Computed values

compound  space group  case  method  remark  result  measured
CoAl5  R-3c  -  DFT (LDA)  -  second-order elastic constant C$_{33}$ 171.0 GPa; second-order elastic constant C$_{44}$ 9.34 GPa  -
Cu$_{4}$Zn$_{4}$AsP$_{3}$  P$\bar{4}$3m  (001) biaxial strain, ε = -1.5%  PET-OMAD-S (machine-learned potential)  -  strain energy per atom 1.405 meV atom⁻¹; avg. in-plane stress (+ = tension) -1.007 GPa  -
half-Heusler TiPtGe  F$\bar{4}$3m  +2.4% strain along [001], no Poisson relaxation  r²SCANh  -  calculated VBM–CBM gap 1.56 eV  -
SiSn  P$\bar{3}$m1  -  GFN1-xTB (tight binding)  -  Voigt–Reuss–Hill shear modulus 15.59 GPa; Young's modulus E in the Hill approximation 42.78 GPa; second-order elastic constant C$_{11}$ 73.05 GPa; second-order elastic constant C$_{12}$ 40.78 GPa; second-order elastic constant C$_{13}$ 42.13 GPa; second-order elastic constant C$_{33}$ 118.6 GPa  -
GaAl2N3  P3m1  -  GW (G0W0 from PBE)  -  calculated smallest direct gap 4.420 eV  GaAl2N3 (alloy, P63mc): band gap 4.87 eV (film, optical transmittance and reflectance)
In2TeS  Fmmm  -  DFT-PBEsol  -  average volume per atom 28.1 Å3/atom  -
MoSb2  Pnnm  -0.8% biaxial strain in the (001) plane  PET-OMat-S (machine-learned potential)  -  average volume per atom 24.2 Å3/atom  -
Ta$_{2}$Zr$_{3}$C$_{5}$  P$\bar{6}$m2  -  vdW-DF-cx  -  calculated VBM–CBM gap 0.00 eV  -
Co$_{3}$Ag  Pmmm  -  DFT-PBE  -  magnetic moment 1.25 μB/atom  -
antifluorite dilithium sulfide  -  (001) biaxial strain, ε = -1%  DFT-PBEsol  -  average volume per atom 14.8 Å3/atom  unstrained Li2S (Fm-3m): volume 15.62 Å³/atom (diffraction)
gold  I4/mmm  -  revPBE  doubtful: it relaxed to a cell whose proportions differ from the given one's by over 8%  calculated VBM–CBM gap 0.00 eV  Au (Fm-3m): band gap 0 eV (a metal, no gap)
Nb$_{3}$AsP$_{2}$  Cm  Cm configuration, 25% heteroatomic pairs  DFT-PBE  -  lattice parameter a 12.01 Å; b-axis length 3.383 Å; unit-cell parameter c 10.18 Å; volumetric mass density 6.957 g/cc; mean nearest-neighbor separation 2.550 Å; lattice parameter β (conventional cell) 106.3 deg  -
cesium tribromocuprate(II)  C222$_{1}$  -  DFT (r2SCAN)  -  lattice parameter a 7.696 Å; b-axis length 12.82 Å; unit-cell parameter c 12.72 Å; volumetric mass density 4.616 g/cc; mean nearest-neighbor separation 2.668 Å; smallest first-neighbour distance of copper 2.370 Å  a = 7.666, b = 12.776, c = 12.653 Å (diffraction, on the paper's own axes)
Ag$_{2}$TaNbO$_{6}$  R3  (0001) in-plane biaxial strain of +3.6%, no out-of-plane cell relaxation  HSE06@PBE  -  calculated smallest direct gap 3.815 eV  -
Ru$_{11}$Mo  Pmm2  +2% axial strain in the [100] direction  DFT-PBE  -  maximum first-shell Ru–neighbour separation r$_{max}$ 2.785 Å; mean transverse strain ε$_{trans}$ -0.477 %  -
Pd3Au3Sn2  Pmm2  -  SCAN  -  D(E) averaged from about 0.2 eV below to about 0.2 eV above E$_{F}$ 0.372 states/eV per atom  -
Y$_{2}$SSe$_{2}$  P$\bar{6}$m2  -  HSE06@PBE  -  calculated VBM–CBM gap 1.85 eV  -
TaSbS$_{5}$  I4mm  -  DFT-PBE  -  D(E) averaged from about 0.2 eV below to about 0.2 eV above E$_{F}$ 0.436 states/eV per atom  -
Cr$_{3}$SiO$_{8}$  Pmmm  +2.4% axial strain in the [001] direction  PET-OMat-S (machine-learned potential)  -  average volume per atom 9.7 Å3/atom  -
aluminium nitride  -  atomically thin sheet  revPBE+D3  -  electron effective mass 1.76 m_e  -
Rb$_{6}$OBr$_{4}$  R$\bar{3}$c  -  DFT (r2SCAN)  -  calculated VBM–CBM gap 1.99 eV  -
GaAl$_{2}$PAs$_{2}$  P3m1  -  PET-OMAD-S (machine-learned potential)  -  ΔE$_{f}$ -0.43 eV per atom  -
Sb$_{4}$S$_{3}$Se$_{3}$  -  atomically thin sheet, isotropic in-plane strain of +2%  DFT-PBE  -  strain energy per atom 2.840 meV atom⁻¹; mean normal membrane stress (tension positive) 0.707 N/m  -
PtCu  Amm2  -  MACE-MPA-0 (machine-learned potential)  -  average volume per atom 14.7 Å3/atom  -
Ge$_{2}$ZrTiO$_{6}$  Pmm2  -  DFT-PBEsol  -  average volume per atom 13.1 Å3/atom  -
goethite (HFeO$_{2}$)  -  (010) biaxial strain, ε = +3%  TASK  -  magnetic moment 0.00 μB/atom  -
YLuTa$_{2}$O$_{8}$  P2  (010) biaxial strain, ε = -1.2%  DFT-PBEsol  -  electron effective mass 1.69 m_e  -
Al$_{3}$P$_{2}$As  P3m1  -  GW (G0W0 from PBE)  -  calculated VBM–CBM gap 1.95 eV  -
Mo$_{6}$PtAl  Pm$\bar{3}$  +1% axial strain in the [001] direction  DFT-PBEsol  -  volumetric mass density 10.91 g/cc; mean nearest-neighbor separation 2.516 Å; smallest first-neighbour distance of molybdenum 2.422 Å; maximum first-shell Mo–neighbour separation r$_{max}$ 3.046 Å; mean transverse strain ε$_{trans}$ -0.214 %  -
W2Se3S  Cm  +1.6% biaxial strain in the (001) plane  r²SCAN+D3(BJ)  -  calculated smallest direct gap 1.519 eV  -
Ge$_{2}$SSe  Pmn2$_{1}$  -  rev-vdW-DF2  -  average volume per atom 22.3 Å3/atom  -
NbW3S8  Pmm2  -1.2% uniaxial strain along [001]  GFN1-xTB (tight binding)  -  D(E) averaged from about 0.4 eV below to about 0.4 eV above E$_{F}$ 0.307 states/eV per atom; strain energy per atom 1.259 meV atom⁻¹; axial stress under uniaxial loading (tensile positive) -2.041 GPa  -